Computed values

In experiments on LiO (P63/mmc), the optical gap is 3.0 eV (powder, 295 K, UV/Vis diffuse reflectance). We ran hybrid DFT (HSE06) on LiO in #62 and found that its calculated smallest direct gap is 5.591 eV.
We ran hybrid DFT (HSE06) on CsMgTlTe₂(010) in #12 (film thickness 9.4 Å) and found that its calculated smallest direct gap is 2.533 eV.
When the (110) surface of MgSnBi2 in I-42d (14.2 Å film) is calculated with DFT (PBEsol), the calculated smallest direct gap is 0.321 eV.
We ran DFT (PBEsol) on BaTiS₄ in #15 and found that its calculated smallest direct gap is 1.413 eV.